First-principles data

hexagonal TaVGeC [P-6m2] / DFT (r2SCAN) / L* (CIELAB colour): 76 / a* value: 0.00 / CIELAB yellow-blue coordinate b*: -1 / chroma (C*ab): 1
La2ScPt3Sn4 [P-4m2] / DFT (r2SCAN) / Fermi-level DOS including spin-orbit effects: 0.39 per eV per atom
Gd2(CN2)NI [Cmmm] / DFT (r2SCAN) / effective hole mass along the crystallographic c axis: 0.69 m0 / effective mass of holes in the b direction: 3.6 m0 / hole mass along the a-axis: 4.0 m0
orthorhombic Ba2Pd5As4 [Fmmm] / DFT (r2SCAN) / N(EF): 0.38 per eV per atom
trigonal AgCrIrO6 [P-31c] / DFT (r2SCAN) / plasma frequency: 1.33 eV / Fermi-surface rms average of vF: 1.26 ×10⁵ m/s / ρ·λ: 38.5 ×10⁻¹⁶ Ω m² / smallest principal plasma frequency: 1.16 eV / Drude plasma energy (maximum over directions): 1.40 eV / resistivity–mean free path product along the best axis: 35.3 ×10⁻¹⁶ Ω m²
La2MgPd4Si3 [P-4m2] / DFT (r2SCAN) / La 5d orbital occupancy per atom: 2.2 / normalized first moment of the occupied La 5d projected density of states about EF: -2.45 eV / La 4f orbital occupancy per atom: 0.2 / normalized first moment of the occupied La 4f projected density of states about EF: -2.04 eV / Pd 4d orbital occupancy per atom: 9.3 / normalized first moment of the occupied Pd 4d projected density of states about EF: -3.75 eV
tetragonal TiPdAl2 [P4/mmm] / DFT (r2SCAN) / second-order elastic constant C11: 217 GPa / second-order elastic constant C12: 90.8 GPa / second-order elastic constant C13: 122 GPa / second-order elastic constant C33: 177 GPa / second-order elastic constant C44: 114 GPa / second-order elastic constant C66: 80.5 GPa
monoclinic MgMn2Fe2(PO4)4 [Pm] / r2SCAN+U / mean net atomic charge of Mg from Bader analysis: 1.77 e / mean net atomic charge of Mn from Bader analysis: 1.71 e / mean net atomic charge of Fe from Bader analysis: 1.87 e / mean net atomic charge of P from Bader analysis: 3.87 e / mean net atomic charge of O from Bader analysis: -1.53 e
triclinic (O2)AuF6 [P-1] / r2SCAN+rVV10 / minimum O–O interatomic distance: 1.14 Å / shortest Au–F bond length: 1.90 Å
BaPdZn6 [P4/mmm] / DFT (r2SCAN) / size of the Pd NMR quadrupolar coupling CQ: 31.1 MHz / highest pure quadrupole resonance frequency of palladium: 9.33 MHz
triclinic C4H12F6N10Si [P-1] / r2SCAN+rVV10 / Bader volume averaged over Si sites: 2.3 Å³ / Bader volume averaged over C sites: 4.4 Å³ / Bader volume averaged over N sites: 14.8 Å³ / Bader volume averaged over H sites: 2.5 Å³ / Bader volume averaged over F sites: 14.4 Å³
TiSe2 [R-3m] / r2SCAN+rVV10 / unscreened free-electron (Drude) plasma energy: 1.80 eV / lowest principal unscreened plasma frequency: 0.62 eV / energy of the lowest-lying plasmon: 6.83 eV / LSPR quality factor −ε′/ε″ (λ = 633 nm): 0.11 / solar absorptance αs (opaque): 59 % / daylight transmission at 10 nm thickness: 59 % [measured: TiSe2 (P-3m1): plasma energy 0.992 eV (single crystal, in the basal plane, 300 K, Drude-Lorentz fit to infrared reflectance)]